DFT results

Within DFT-PBEsol, rock-salt BaSe [Fm-3m] (at 4 GPa) (remark: without LO-TO splitting) is found to have a maximum zone-center phonon frequency (no LO-TO splitting) of 128 cm^-1. Experimentally, BaSe (Fm-3m) at ambient pressure has a highest zone-centre phonon of 100 cm⁻¹ (infrared reflection TO mode). Within optB88-vdW, HfIr3 [Pm-3m] is found to have a volume per atom of 15.6 Å^3/atom. Experiment gives it a volume of 15.13 Å³/atom (diffraction). Al4AsP3 [P-4m2] was studied in PET-MAD-S 1.6 (machine-learned potential), where its volume per atom equals 21.1 Å^3/atom. Within DFT-PBEsol, hcp scandium (under 2 GPa pressure) is found to have a density of states within about 0.2 eV of the Fermi energy of 1.847 states/eV per atom, an average Fermi velocity of 2.553 10⁵ m/s, a shear modulus (VRH average) of 36.48 GPa, a Young's modulus (Voigt–Reuss–Hill average) of 91.99 GPa, a C11 of 116.7 GPa and a C12 of 44.52 GPa. In the lab, Sc (P63/mmc) at ambient pressure shows a shear modulus of 29.1 GPa (CRC handbook value) and a C11 of 95 GPa. In the lab, Sc (hcp, P63/mmc) at ambient pressure shows a C12 of 45.7 GPa (single crystal, 298 K). In the lab, Sc (hexagonal, P63/mmc) at ambient pressure shows a Young's modulus of 74.4 GPa. NaLi3Br4 [Pm-3m] was studied in PET-OMAD-S (machine-learned potential), where its polycrystalline shear wave velocity equals 2.203 km/s and its elastic Debye temperature θD equals 261.3 K. Within PET-OMAD-S (machine-learned potential), antifluorite disodium oxide (under 5 GPa pressure) is found to have a shear modulus (VRH average) of 35.34 GPa, a Young's modulus (Voigt–Reuss–Hill average) of 90.34 GPa, a C11 of 128.8 GPa, a C12 of 37.35 GPa, a C44 of 29.71 GPa and a νH of 0.278. Within r²SCAN+D3(BJ), MgZnO2 [P-6m2] (biaxially strained by -2% in the (0001) plane) is found to have a conduction-band effective mass of 0.28 m_e. Within PET-MAD-S 1.6 (machine-learned potential), potassium tetrabromoplatinate (K2PtBr4) [P4/mmm] (biaxially strained by -2% in the (001) plane) is found to have a volume per atom of 32.6 Å^3/atom. Within DFT-PBE, MoRuCo2 [P4/mmm] is found to have a density of states within about 0.2 eV of the Fermi energy of 0.891 states/eV per atom and an average Fermi velocity of 3.155 10⁵ m/s. InAuCuSn [P3m1] was studied in PET-MAD-S 1.6 (machine-learned potential), where its volume per atom equals 20.5 Å^3/atom. GeSi2 [I-4m2] was studied in HSE03, where its theoretical minimum direct band gap equals 1.021 eV. rutile iridium dioxide was studied in DFT-PBE, where its volume per atom equals 10.8 Å^3/atom. In the lab, it shows a volume of 10.68 Å³/atom (diffraction). Within DFT-PBEsol, ditantalum silicide (Ta2Si) [I4/mcm] is found to have a resistivity ρ at 300 K of 37.0 μΩ·cm. When it is measured, the resistivity is 124 μΩ cm (C16). zinc-blende GaAs [F-43m] was studied in PBE0@PBE, where its theoretical energy band gap equals 1.92 eV. When it is measured, the band gap is 1.42 eV (cubic, direct). Within DFT-PBEsol, HfRuNiSi2 [I-4m2] (remark: without LO-TO splitting) is found to have a maximum zone-center phonon frequency (no LO-TO splitting) of 547 cm^-1. minrecordite (CaZnC2O6) was studied in DFT-PBE, where its volume per atom equals 11.1 Å^3/atom. rock-salt CaSe [Fm-3m] (at 2 GPa) was studied in PBEsol+D3, where its volume per atom equals 24.1 Å^3/atom. α-beryllium sulphate (biaxially strained by -2.4% in the (001) plane) was studied in DFT (LDA), where its strain energy Es equals 2.593 meV per atom and its avg. in-plane stress (+ = tension) equals -1.093 GPa. Within Stillinger-Weber (force field), sphalerite zinc(II) selenide (biaxially strained by +1.5% in the (001) plane) is found to have a volume per atom of 23.1 Å^3/atom. When unstrained ZnSe (F-43m) is measured, the volume is 22.76 Å³/atom (diffraction). Zn2STe [R3m] (+2.25% equibiaxial strain in (0001), other strain components zero) was studied in PBE+D3(BJ), where its strain energy Es equals 8.798 meV per atom and its avg. in-plane stress (+ = tension) equals 2.835 GPa. Within DFT-PBEsol, zinc-blende aluminium phosphide (biaxially strained by -1.5% in the (001) plane) is found to have a shear modulus (VRH average) of 45.71 GPa, a Young's modulus (Voigt–Reuss–Hill average) of 117.7 GPa, a strain energy Es of 3.765 meV per atom, an avg. in-plane stress (+ = tension) of -1.990 GPa and a νH of 0.287. Within HSE06@PBE, YAlN2 [P3m1] (under 1.5 GPa pressure) is found to have a theoretical minimum direct band gap of 3.664 eV. 2H delafossite silver cobaltite was studied in PET-OMat-S+D3(BJ) (machine-learned potential), where its mean κ_lat (T = 300 K) equals 75.38 W m⁻¹ K⁻¹, its basal-plane (⊥ c) lattice thermal conductivity at room temperature equals 92.70 W m⁻¹ K⁻¹, its c-axis phonon thermal conductivity κph at room temperature equals 40.76 W m⁻¹ K⁻¹ and its directionally averaged lattice thermal conductivity at room temperature without isotope scattering equals 76.93 W m⁻¹ K⁻¹. Within DFT-r2SCAN, fcc Ca [Fm-3m] is found to have a resistivity ρ at 300 K of 5.9 μΩ·cm. When Ca (Fm-3m) is measured, the resistivity is 3.36 μΩ cm (electrical conductivity). Within PET-OMAD-S (machine-learned potential), rock-salt rubidium bromide (under 4.5 GPa pressure) (remark: without LO-TO splitting) is found to have a maximum zone-center phonon frequency (no LO-TO splitting) of 131 cm^-1. As measured, RbBr (Fm-3m) has a highest zone-centre phonon of 88 cm⁻¹ (film, far-infrared transmission). AlBNP [P3m1] (+2.4% biaxial strain in the (0001) plane) was studied in DFT-PBEsol (remark: without LO-TO splitting), where its maximum zone-center phonon frequency (no LO-TO splitting) equals 838 cm^-1. zinc-blende cadmium(II) selenide [F-43m] was studied in DFT-PBEsol, where its C44 equals 22.48 GPa, its νH equals 0.367, its longitudinal sound speed in the polycrystalline material equals 3.599 km/s, its polycrystalline shear wave velocity equals 1.650 km/s and its elastic Debye temperature θD equals 181.7 K. In experiments on CdSe (P63mc), the Poisson's ratio is 0.37, the longitudinal speed of sound is 3.57 km/s (single crystal, low temperature, resonant Brillouin scattering), the transverse speed of sound is 1.59 km/s and the Debye temperature is 180 K. TaGa3 [I4/mmm] was studied in PBEsol+SOC, where its density of states within about 0.2 eV of the Fermi energy equals 0.188 states/eV per atom and its average Fermi velocity equals 3.474 10⁵ m/s. Within DFT-PBEsol, half-Heusler TiNiSi is found to have a bulk modulus K of 171 GPa. Within DFT-PBEsol, CsK3I4 [Pm-3m] is found to have a volume per atom of 47.2 Å^3/atom. Within PBE+SOC, antifluorite Mg2Sn [Fm-3m] (-1.5% biaxial strain in the (001) plane) is found to have a density of states within about 0.2 eV of the Fermi energy of 0.089 states/eV per atom. GeSnSSe [R3m] was studied in DFT (LDA), where its enthalpy of formation equals -0.35 eV/atom.